DFT results

r2SCAN+D3(BJ) gives a two-dimensional structure of HfTiV₂Se₈ [C2/m] (2 layers) a net magnetic moment of 0.20 μB/atom.
DFT-HSE06 gives a (112̄0) slab of KRuTeO₆ [P312] (7.8 Å film) (remark: not the ground state) a net magnetic moment of 0.19 μB/atom.
r2SCAN+rVV10 predicts that CoPd₄ [C2/m] (remark: doubtful: the cells may be in different spin or electronic states, so their differences needn't come from the stated change) has a net magnetic moment of 0.67 μB/atom.
BLYP predicts that a (112̄0) slab of Ru₂Co [P6̄m2] (4.0 Å film) has a net magnetic moment of 0.69 μB/atom.
DFT-r2SCAN gives a thin (101̄0)-oriented layer of Zr₆CuAs₂ (about 13 Å thick (on the ordered crystal's own axes), with Ti for the outermost Zr) a net magnetic moment of 0.28 μB/atom.
DFT-PBEsol gives a (110) slab of CeAl [Cmcm] (20.2 Å film) a net magnetic moment of 0.38 μB/atom.
DFT (LDA) gives Np₂SO [P4/mmm] a net magnetic moment of 1.69 μB/atom.
DFT-r2SCAN predicts that a thin (110)-oriented layer of Mg₂Cr₂O₇ (about 15 Å thick (on the ordered crystal's own axes), with S for the outermost O) has a net magnetic moment of 0.18 μB/atom.
DFT-PBEsol predicts that a (100) slab of CrFeCo₂ [I4̄m2] (6.9 Å film) (remark: doubtful) has a net magnetic moment of 0.56 μB/atom.
DFT-r2SCAN gives the (100) surface of FeSO4 [Pmn21] (11.9 Å film) (remark: not the ground state) a net magnetic moment of 0.67 μB/atom.
PBEsol+SOC predicts that a thin (0001)-oriented layer of Rh₂Ni₃ (about 10 Å thick ({111} on the underlying cubic axes), with Co for the outermost Ni) has a net magnetic moment of 1.14 μB/atom.
Experiment gives SmN (Fm-3m) a net moment of 0.0175 μB/atom (roughly, with spin and orbital parts nearly cancelling). DFT-PBEsol predicts that samarium nitride [Fm3̄m] has a net magnetic moment of 2.50 μB/atom.
DFT-PBEsol predicts that PrRh₂Si₂ [I4/mmm] has a net magnetic moment of 0.41 μB/atom.
BLYP gives Mo₆CoRh [Pm3̄] a net magnetic moment of 0.20 μB/atom.
DFT-HSE06 gives a (101) slab of rutile vanadium dioxide [P4₂/mnm] (11.9 Å film) a net magnetic moment of 0.33 μB/atom.
DFT-HSE06 predicts that the (110) surface of MnCo5Ga4 [P4/mmm] (4.0 Å film) has a net magnetic moment of 1.25 μB/atom.
DFT-PBEsol gives a (110) slab of Ti₄CoZn₃ [P4/mmm] (4.3 Å film) a net magnetic moment of 0.38 μB/atom.
DFT-PBEsol gives a (110) slab of Rh₂CoAl₃ [P4/mmm] (8.3 Å film) a net magnetic moment of 0.04 μB/atom.
DFT-HSE06 predicts that a (100) slab of CoMnS₃ [P2₁/m] (11.3 Å film) has a net magnetic moment of 0.80 μB/atom.
DFT-HSE06 predicts that Ni₃Pd₃AgBi [Amm2] has a net magnetic moment of 0.39 μB/atom.
DFT-PBEsol predicts that a thin (001)-oriented layer of Pt₆Ni₂Al (about 8 Å thick (on the ordered crystal's own axes)) has a net magnetic moment of 0.00 μB/atom.
SOGGA gives PuPt₂Si₂ [P4/nmm] (remark: not the ground state) a net magnetic moment of 1.05 μB/atom.
r2SCAN+SOC predicts that a two-dimensional structure of Na₂UI₆ [R3̄] (2 layers) has a net magnetic moment of 0.21 μB/atom.
r2SCAN+SOC predicts that CrPd2Au [P4/mmm] has a net magnetic moment of 0.91 μB/atom.